How well do first-principles methods describe NaRh2O4 (Pnma)?

Volume. Calculations give 10.47 Å³/atom with r2SCAN and 10.38 Å³/atom with PBEsol. In the lab it is 10.51 Å³/atom (diffraction).